| Compound | Space group | Case | Theory | Remark | Calculated band gap [eV] | experiment |
|---|---|---|---|---|---|---|
| InSb | Pmmn, No. 59 | ε_biax = +0.5% in the (100) plane | revPBE+D3(BJ) | - | 0.0 | unstrained InSb (F-43m): band gap 0.17 eV (298 K, direct) |
| Ge3Si5 | P3m1 | +3.38% shear strain between [1-100] and [0001] | PBE0 | doubtful: the step to a band edge, which was taken from another method's bands, may not hold here | 1.8 | - |
| GeSi2N4 | Pm, No. 6 | ε_biax = +1.5% in the (100) plane | HSE06@PBE | - | 4.7 | - |
| HfSiO4 | Cmmm, No. 65 | - | PBE0 | - | 4.2 | HfSiO4 (amorphous): band gap 6.0 eV |
| L10 PtNi | - | - | rSCAN | - | 0.0 | Pt0.5Ni0.5 (alloy, disordered fcc, Fm-3m): band gap 0 eV (a metal, no gap) |
| α-TeO2 | P41212 | - | PBE0@PBE | - | 4.7 | optical gap 3.75 eV (α) |
| WSSe | P-3m1, No. 164 | uniaxial [11-20] strain of +2%, laterally clamped | HSE06@PBE | - | 1.2 | WSSe (P3m1): optical gap 1.89 eV (film, 1 layer, 4 K, reflectance contrast and photoluminescence) |
| Ga6NP5 | C222, No. 21 | +2.4% biaxial (001) strain at constant perpendicular cell length | HSE06@PBE | - | 1.3 | - |
| W2MoO9 | Cmmm | +2% uniaxial strain along [100], other dimensions held | GGA-PBE | - | 0.3 | - |
| Na4SnS4 | P-421c | -2% uniaxial strain along [110] | HSE06@PBE | - | 3.0 | unstrained Na4SnS4 (tetragonal, second modification): band gap 3.25 eV |
| GeSi2O6 | C222, No. 21 | +1% uniaxial deformation along [010] | HSE06@PBE | - | 6.4 | - |
| Co9Rh2Ir | P-62m, No. 189 | ε_biax = +0.75% in the (0001) plane | GGA-PBE | - | 0.0 | - |
| Na2H2OS | Pm, No. 6 | +0.8% uniaxial deformation along [001] | r²SCAN | - | 3.7 | - |
| ordered W0.75Mo0.25O3 | Pmm2, No. 25 | ε_biax = -3% in the (001) plane | HSE06@PBE | - | 2.0 | - |
| HgSiNP | P3m1 | +0.75% uniaxial strain along [11-20] | GGA-PBE | doubtful: the gap is so narrow that the bands may be crossed or inverted | 0.1 | - |
| In2Ga6Se5S3 | P3m1 | - | HSE06@PBE | - | 1.5 | - |
| Sc2AlN3 | I4/mmm | -2.4% biaxial strain in the (110) plane | rev-vdW-DF2 | - | 0.2 | - |
| SrCl2 | Pnnm, No. 58 | - | HSE06 | - | 6.8 | SrCl2 (Fm-3m): band gap 7.5 eV |
| 3R-InSe | - | - | HSE06+D4 | - | 1.0 | band gap 1.25 eV (γ, single crystal, 298 K, PL peak energy, exfoliated multilayer flake about 20 nm thick, photoluminescence) |
| HfK2F6 | Fm-3m, No. 225 | - | HSE06@PBE | - | 9.4 | - |
| Al2Ta3HfC2 | P3m1, No. 156 | - | GGA-PBE | - | 0.0 | - |
| SnMgO2 | P21/m | - | PBEsol0 | - | 3.2 | - |
| Ba3Sn2As4 | P21/c | +3.6% uniaxial strain along [001] | HSE06@PBE | doubtful: the k-points may have missed a band edge, or a crossing of bands | 1.3 | - |
| wolframite-type ScNbO4 | P2/c | +1% biaxial strain in the (001) plane | rSCAN | - | 3.8 | ScNbO4 (P2/c): optical gap 4.8 eV (from a fit with excitons, not a Tauc plot, at room temperature, by diffuse reflectance, on a powder) |
| Pb2SbVO6 | P4/mmm, No. 123 | - | r²SCAN | - | 0.0 | - |
| Mo2W2Se5Te3 | P3m1, No. 156 | - | PBE+D3(BJ) | - | 0.3 | - |
| ZrNbCN | R3m | +3% uniaxial strain along [11-20] | GGA-PBEsol | - | 0.0 | - |
| Zn5MgO6 | P-4m2, No. 115 | uniaxial [100] strain of +1.5%, laterally clamped | PBE0@PBE | - | 3.3 | - |
| ordered In0.375Al0.625N | P3m1, No. 156 | - | LDA | - | 0.6 | - |
| In2ScAlO6 | P4/mmm | on the lattice of La2ScAlO6 | GGA-PBEsol | - | 0.0 | - |
| half-Heusler CoMnSb | F-43m, No. 216 | - | GGA-PBEsol | - | 0.0 | - |
| Cs3Rb | Fm-3m | +2% biaxial strain in the (111) plane, other dimensions held | GGA-PBEsol | - | 0.0 | - |